Computed values

Task: estimate the PET-OMat-S (machine-learned potential) result for a neutral Sc-on-Y antisite (site 3 of 3) in Y3Sc5N8 (space group P2/m) (32-atom cell, from the pure elements).
Answer: defect formation energy -0.43 eV

Q: What does r²SCAN give for the Li3Ba2NbN4 (001) surface (space group C2/c) (thickness t = 4.8 Å)?
A: The surface energy per unit area is 0.82 J/m².

Q: What does HSE06 give for the Nb2Ru3Al (110) surface (space group P4/mmm) (thickness t = 6.6 Å)?
A: The calculated energy band gap is 0.00 eV.

Q: What does HSE12 give for a neutral chlorine monovacancy (site 1 of 3) in TaCl4 (tantalum(IV) chloride) (space group C2/m) (40 atoms per supercell) (remark: doubtful)?
A: The calculated width of the largest electronic gap close to EF is 1.388 eV.

Task: estimate the r2SCAN+SOC result for the Li2PtAl (110) surface (space group F-43m) (thickness t = 12.7 Å).
Answer: density of electronic states g(E) within roughly 0.2 eV on either side of the Fermi level 0.348 states/eV per atom

Task: estimate the HSE06 result for a neutral Au vacancy (site 2 of 2) in ScAuO3 (space group Cmmm) (30-atom cell).
Answer: calculated width of the largest electronic gap close to EF 2.124 eV, calculated energy gap between occupied and unoccupied states 2.124 eV, M_tot per cell 1 μ_B and largest atomic spin magnetic moment 0.559 μ_B

Task: estimate the r²SCAN result for CdZnPb2As4 (space group I-4).
Answer: density 6.537 g/cc, average nearest-neighbor distance ⟨dNN⟩ 2.560 angstrom, lattice parameter a 6.077 angstrom, c 12.27 angstrom and Pb–neighbour distance averaged over the 4 closest atoms 2.725 angstrom

Q: What does r²SCAN give for potassium-site strontium (site 2 of 2) in K2LaYO4 (space group P2/m) (1/8 substitution)?
A: The energy of substitution is 0.03 eV.

Q: What does r²SCAN give for neutral interstitial cadmium in MgCd7S4Se4 (space group P1) (32 atoms per supercell)?
A: The maximum host-atom displacement Δr_max is 0.307 angstrom.

Q: What does HSE06 give for the In6N3PAs2 (10-10) surface (space group P31m) (thickness t = 17.3 Å) (remark: doubtful: it includes the strain energy of another functional's geometry)?
A: The surface energy per unit area is 0.04 J/m².

Task: estimate the PET-OMat-S (machine-learned potential) result for manganese-site copper in Sc2MnGe2 (space group P4/mbm) (1/6 substitution) (remark: not the ground state).
Answer: energy of substitution -0.03 eV

Task: estimate the PET-OMat-S (machine-learned potential) result for the (110) surface of Ti2Rh (space group I4/mmm) (8.6 Å film).
Answer: surface energy per unit area 1.86 J/m²

Task: estimate the HSE06 result for C substituting for P (next to 4 Nb, 4 P and 1 Ta) in TaNbSi2P2 (space group P4mm) (1 in 16).
Answer: density of electronic states g(E) within roughly 0.4 eV on either side of the Fermi level 0.186 states/eV per atom

Q: What does r²SCAN give for RuOs3P2O10 (space group C2/m)?
A: The mean atomic volume is 11.6 Å³ per atom.

Q: What does PBEsol give for nickel-site vanadium in B2 nickel monoaluminide (1/16 substitution)?
A: The energy of substitution is 1.88 eV.

Task: estimate the LDA result for the (100) surface of Ag2SnS2Te (space group Cmc21) (12.3 Å film).
Answer: electron affinity 4.38 eV

Task: estimate the RS-DDH result for phosphorus-site tin in Cs3BP2 (space group C2/c) (1/8 substitution).
Answer: calculated energy gap between occupied and unoccupied states 1.301 eV, M_tot per cell 1 μ_B and largest atomic spin magnetic moment 0.269 μ_B

Task: estimate the PBEsol result for Hg4Si3GeS4 (space group Cm).
Answer: mean atomic volume 21.0 Å³ per atom

Q: What does HSE06 give for aluminum-site zinc (site 6 of 6) in CoCu3Al6 (space group P3m1) (1/18 substitution) (remark: doubtful: it includes the strain energy of another functional's geometry)?
A: The energy of substitution is 0.09 eV.

Q: What does WC give for the BaMg2S3 (010) surface (space group Immm) (thickness t = 5.2 Å) (remark: doubtful: it includes the strain energy of another functional's geometry)?
A: The surface energy per unit area is 0.49 J/m².

Q: What does MVS give for zirconium-site platinum in ZrSe3 (zirconium triselenide) (space group P21/m) (doped with 25% platinum)?
A: The calculated width of the largest electronic gap close to EF is 0.234 eV and the calculated energy gap between occupied and unoccupied states is 0.234 eV.
Experimentally, undoped ZrSe3 (P21/m) has a band gap of 1.1 eV (single crystal, 295 K, optical absorption).

Task: estimate the r²SCAN result for the PdCu2Sn2 (11-20) surface (space group P-6m2) (thickness t = 4.4 Å).
Answer: calculated energy band gap 0.00 eV

Task: estimate the r²SCAN result for the Sc2S (101) surface (space group P4/nmm) (thickness t = 10.1 Å).
Answer: density of electronic states g(E) within roughly 0.2 eV on either side of the Fermi level 0.902 states/eV per atom

Q: What does HSE06 give for the Ru4PdSi5 (110) surface (space group P4/mmm) (thickness t = 4.1 Å) (remark: doubtful)?
A: The density of electronic states g(E) within roughly 0.2 eV on either side of the Fermi level is 0.341 states/eV per atom.